Computed values

Measurements on Na2IrO3 (C2/m) find an ordered moment of 0.22 μB (single crystal, for Ir, single-crystal neutron diffraction). With PBEsol, we obtain for Na2IrO3 in C2/m a DOS near E_F (about ±0.4 eV) of 0.484 states/eV per atom, a spin polarisation of the electronic states near the Fermi level of -38.61 % and a maximum local spin moment of 0.598 μB.
Calculations on LaRh3B in Pm-3m with AM05 (remark: doubtful) yield a DOS near E_F (about ±0.4 eV) of 0.546 states/eV per atom.
Calculations on the (100) face of Sr2HfZrO6 in I4/m (thickness t = 11.6 Å) with PBE yield a computed electronic band gap of 3.9 eV.
With PBE, we obtain for NiCu2Al in F-43m (remark: doubtful: it includes the strain energy of another functional's geometry) a ΔE_f of -0.3 eV atom⁻¹.
With PBE, we obtain for Sb substituting for Re in MoReS2Te2 in Imm2 (1 in 4) a substitution energy of 1.9 eV.
With PBE0@PBE, we obtain for the (111) face of cubic barium chloride in Fm-3m (thickness t = 17.1 Å) a computed minimum direct band gap of 7.487 eV.
With LDA, we obtain for neutral Se(i) in Hf3S5Se in P3m1 (36 atoms per supercell, pure elements as reference) (remark: doubtful: it includes the strain energy of another functional's geometry) an E_form of 1.4 eV.
With HSE06@PBE, we obtain for the (11-20) face of InAlPSb in R3m (thickness t = 6.4 Å) a computed electronic band gap of 1.0 eV.
Calculations on the (110) face of Sc2ZnAl in Fm-3m (thickness t = 4.7 Å) with BLYP (remark: doubtful: it includes the strain energy of another functional's geometry) yield a surface energy of 1.1 J m-2.
With PBEsol, we obtain for a slab cut parallel to the (0001) plane of Fe3Sn (around 8 angstroms thick, outermost tin swapped out for silicon) a nearest-neighbor distance averaged over all atoms of 2.462 Å, a height difference Δz between the highest and lowest atoms of 6.144 Å and a d_NN between a substituted site and the rest of the film of 2.522 Å.
With revPBE+D3(BJ), we obtain for Ca3SSe2 in P-6m2 a computed electronic band gap of 2.3 eV.
Calculations on bismuth antimonide (BiSb) in R3m with PBEsol (remark: doubtful: the k-points may have missed a band edge, or a crossing of bands) yield a computed occupied-unoccupied gap of 0.070 eV.
Calculations on Sc(Mg) in MgInAlO4 in R3m (sublattice concentration 1/4) with LDA yield a computed maximum gap around the Fermi energy of 2.232 eV and a computed occupied-unoccupied gap of 0.000 eV.
Calculations on Nb substituting for Ti in TiSnS4 in P2/m (1 in 4) with rev-vdW-DF2 (remark: doubtful: the average over energy may be far from the value at the Fermi level itself, and can even change the other way) yield a DOS near E_F (about ±0.4 eV) of 0.242 states/eV per atom.
Calculations on Ni(Cu) in InCu3O2 in R-3m (sublattice concentration 1/12) with PBE yield a DOS near E_F (about ±0.4 eV) of 0.208 states/eV per atom.
With LDA, we obtain for CdGeFe4O8 in F-43m a ΔE_f of -1.4 eV atom⁻¹.
With PBE, we obtain for the (10-11) face of MgAl4 in R-3m (thickness t = 7.6 Å) (remark: doubtful) a DOS near E_F (about ±0.2 eV) of 0.446 states/eV per atom.
Calculations on neutral H(i) in Hf3SnS8 in P-3m1 (36 atoms per supercell, pure elements as reference) with MACE-MPA-0 (machine-learned potential) (remark: doubtful: it includes the strain energy of another functional's geometry) yield an E_form of 0.5 eV.
Calculations on a slab cut parallel to the (100) plane of titanium monosilicide (TiSi) (around 11 angstroms thick, outermost titanium swapped out for zirconium) with PBE yield an electron work function of 3.5 eV.
With HSE06@PBE, we obtain for a sheet of HfZrS4 in C2/m (1 layer) a computed electronic band gap of 2.1 eV.
Calculations on Hg(Ga) in ScCu2GaO4 in P-3m1 (sublattice concentration 1/4) with PBEsol yield a computed maximum gap around the Fermi energy of 0.868 eV and a computed occupied-unoccupied gap of 0.000 eV.
Calculations on potassium hexafluoronickelate (K2NiF6) in Fm-3m with HSEsol yield a computed electronic band gap of 4.3 eV.
Calculations on a sheet of InGaSSe in R3m (3 layers) with PBE+D3(BJ) (remark: doubtful) yield an electron affinity of 4.8 eV.
With PBE, we obtain for the (0001) face of gadolinium(III) chloride (GdCl3) in P6_3/m (thickness t = 8.1 Å) an electron affinity of 5.5 eV.